W2CrAlN2 (space group P4mm), -1.5% biaxial strain in the (001) plane
functional: SevenNet-0 (machine-learned potential)
remark: doubtful: it relaxed to a cell whose proportions differ from the given one's by over 8%
volume: 10.6 Å^3/atom

hafnium tantalum silicide (HfTaSi4) (space group F222)
functional: RPBE
volume: 15.6 Å^3/atom

SnSi4CGe4 (space group Cm)
functional: PET-MAD-S 1.6 (machine-learned potential)
volume: 19.8 Å^3/atom

hexagonal Sb4GeTe7
functional: r2SCAN+rVV10
volume: 31.8 Å^3/atom

zirconium vanadium silicide (Zr3V2Si3) (space group Cmcm)
functional: DFT (PBE)
volume: 17.0 Å^3/atom

H2ZrTeO6 (space group R-3), pressurized to 8 GPa
functional: PET-MAD-S 1.6 (machine-learned potential)
volume: 8.9 Å^3/atom

scandium lead tantalum oxide (ScPb2TaO6) (space group Amm2)
functional: SevenNet-l3i5 (machine-learned potential)
volume: 14.2 Å^3/atom

cubic antiperovskite Ba3NSb (space group Pm-3m)
functional: DFT (PBEsol)
volume: 32.9 Å^3/atom

AlGaAsSb (space group Pmm2)
functional: PET-MAD-S 1.6 (machine-learned potential)
volume: 25.9 Å^3/atom

intermetallic Ti2WAl9 (space group P4/mmm), uniaxially strained by -2.4% along [001]
functional: EAM (force field)
volume: 16.8 Å^3/atom

lead (space group Fd-3m), pressurized to 1.5 GPa
functional: DFT-LDA
volume: 37.7 Å^3/atom
measured: Pb (Fm-3m) at ambient pressure: volume 30.32 Å³/atom (diffraction)

aluminum gallium nitride (Al3GaN4) (space group Pm-3m), pressurized to 9 GPa
functional: DFT (PBEsol)
volume: 8.3 Å^3/atom

WMoO6 (space group I4/mmm), -0.75% biaxial strain in the (100) plane
functional: DFT (PBEsol)
volume: 13.6 Å^3/atom

intermetallic Mg3ScAg4 (space group P4/mmm), P4/mmm configuration, 50% heteroatomic pairs
functional: DFT (PBE)
volume: 19.0 Å^3/atom

Sn4S5TeSe2 (space group Cm)
functional: DFT (PBEsol)
volume: 25.2 Å^3/atom

cobalt nickel oxide (CoNiO2) (space group P2/m), +1.2% (001) biaxial strain
functional: SevenNet-l3i5 (machine-learned potential)
remark: doubtful: it relaxed to a cell whose proportions differ from the given one's by over 8%
volume: 9.8 Å^3/atom